Calculated properties

| Compound | Symmetry | Case | Theory | Remark | Result | measured |
|---|---|---|---|---|---|---|
| TaZnBi | I4/mmm | - | r2SCAN | - | lowest ω_opt(Γ) (< 0 if imaginary) 70.54 cm-1 | - |
| CsNaMg2Bi2 | P4mm | - | PBEsol | without LO-TO splitting | highest phonon wavenumber at q = 0 (without LO–TO splitting) 249 cm-1 | - |
| Zr2Pt | Immm | - | PBEsol | - | density of states within about 0.4 eV of the Fermi energy 0.620 states/eV per atom; VRH shear modulus G 61.01 GPa; Young's modulus (Voigt–Reuss–Hill average) 161.3 GPa; largest normal-mode wavenumber at the simulation cell's Brillouin-zone center 234.2 cm-1; ν_H 0.322; longitudinal sound speed in the polycrystalline material 4.636 km/s | - |
| CrB-type YGe | - | -3.6% uniaxial strain along [100] | r2SCAN+SOC | - | density of states within about 0.2 eV of the Fermi energy 0.510 states/eV per atom; mean magnitude of the group velocity on the Fermi surface 4.534 10⁵ m/s; σ_uniaxial (tensile > 0) -4.543 GPa | - |
| ZrTe2 | R-3m | -2.4% uniaxial strain along [11-20] | r2SCAN+rVV10 | - | density of states within about 0.2 eV of the Fermi energy 0.241 states/eV per atom; mean magnitude of the group velocity on the Fermi surface 4.737 10⁵ m/s | - |
| Sr2CdAu | Amm2 | - | LDA+SOC | - | density of states within about 0.2 eV of the Fermi energy 0.635 states/eV per atom; mean magnitude of the group velocity on the Fermi surface 4.181 10⁵ m/s | - |
| Pt | Fm-3m | +0.5% biaxial strain in the (110) plane | HSE06 | - | cell volume per atom 15.2 Å³ per atom | unstrained Pt (Fm-3m): volume 15.09 Å³/atom (diffraction) |
| YSc2InN4 | Pmm2 | +1% biaxial strain in the (010) plane | HSE06 | - | calculated minimum direct band gap 1.773 eV | - |
| VP2 | C2/m | - | PBEsol | - | density of states within about 0.2 eV of the Fermi energy 0.171 states/eV per atom | - |
| CaZn4SeTe4 | Imm2 | - | r2SCAN | without LO-TO splitting | highest phonon wavenumber at q = 0 (without LO–TO splitting) 253 cm-1 | - |
| CsRbLi2HfSe4 | P2 | - | PET-OMAD-S+D3(BJ) (machine-learned potential) | - | ΔE_f -1.30 eV per atom | - |
| Na3SbTe3 | R3m | - | PBEsol | without LO-TO splitting | highest phonon wavenumber at q = 0 (without LO–TO splitting) 175 cm-1 | - |
| Ti2Cu3Ga | R-3m | - | HSE06 | doubtful: it includes the strain energy of another functional's geometry | ΔE_f -0.23 eV per atom | - |
| Sc3CoNi2 | P4/mmm | - | SevenNet-0 (machine-learned potential) | - | lowest ω_opt(Γ) (< 0 if imaginary) 76.84 cm-1 | - |
| Sc2InAl3N6 | P-3m1 | - | HSE06 | without LO-TO splitting | highest phonon wavenumber at q = 0 (without LO–TO splitting) 776 cm-1 | - |
| BiPTe2Br2 | Pm | - | rVV10 | - | cell volume per atom 32.3 Å³ per atom | - |